DFT results

formula, space group, functional, remark, net moment [μB per atom], experiment
HfZrP, P63mc, r2SCAN meta-GGA, -, 0.1, -
hexagonal Mg3Ca2N4, P6_3/mmc, r2SCAN meta-GGA, -, 0.0, -
rhombohedral CdCu3CsF12, R-3m, HSE06 hybrid DFT, -, 0.0, -
tetragonal Co2Mn3CrGe2, P-4m2, r2SCAN meta-GGA, -, 0.6, -
Li2AuF5, I4/mcm, HSE06 hybrid DFT, -, 0.0, -
hexagonal Ga3Rh2La, P6/mmm, DFT (PBE), -, 0.0, -
tetragonal Rh2Cr7Mg, P4/mmm, r2SCAN meta-GGA, -, 0.0, -
monoclinic SnCoKO4, P2/c, r2SCAN+U, -, 0.0, -
AgYS2, R-3m, r2SCAN meta-GGA, -, 0.0, -
Mg2IrGa, F-43m, r2SCAN meta-GGA, -, 0.0, -
monoclinic ZrAg7F15, Cm, r2SCAN meta-GGA, -, 0.0, -
monoclinic Ga4Cu3YO12, C2/m, r2SCAN meta-GGA, -, 0.0, -
triclinic U2CaTeO10, P1, r2SCAN meta-GGA, -, 0.0, -
monoclinic Ag2IrO6As, C2/m, r2SCAN meta-GGA, -, 0.0, -
monoclinic Zn3Cs2S4, C2/c, HSE06 hybrid DFT, -, 0.0, -
tetragonal BiZrSc, I4/mmm, DFT (PBE), -, 0.0, -
triclinic VCrAlLiO7, P1, r2SCAN+U, the magnetic order is undecided, 0.1, -
tetragonal ZnAuPdZr, P4/nmm, DFT (PBE), -, 0.0, -
tetragonal BeNiMn2, P4mm, r2SCAN+rVV10, the magnetic order is undecided, 0.2, -
tetragonal InTlK2Te4, I-42m, r2SCAN+rVV10, -, 0.0, -
orthorhombic ZnSeO3, Pnma, r2SCAN meta-GGA, -, 0.0, -
MnCoGe, Pnma, DFT (PBE), -, 1.2, net moment = 1.38 μB/atom
monoclinic InSc2KTe4, C2/m, HSEsol, -, 0.0, -
tetragonal Re2EuSi2, I4/mmm, r2SCAN meta-GGA, -, 1.3, -
monoclinic PbK4O3, P2_1, r2SCAN meta-GGA, -, 0.0, -
Th2OsN4, I4/mmm, r2SCAN meta-GGA, -, 0.0, -
rhombohedral LuCsS2, R-3m, r2SCAN+rVV10, -, 0.0, -
orthorhombic Fe3Rb5Cl12, Fmm2, r2SCAN+U+rVV10, -, 0.0, -
rhombohedral Zn7Rh7Sc2, R-3m, r2SCAN meta-GGA, -, 0.0, -
orthorhombic NbF3, Ibam, r2SCAN meta-GGA, -, 0.0, -
hexagonal Tc3Nb3Na2Te6, P-6, r2SCAN meta-GGA, -, 0.0, -
triclinic TiMg4Ge3O12, P1, HSE06 hybrid DFT, -, 0.0, -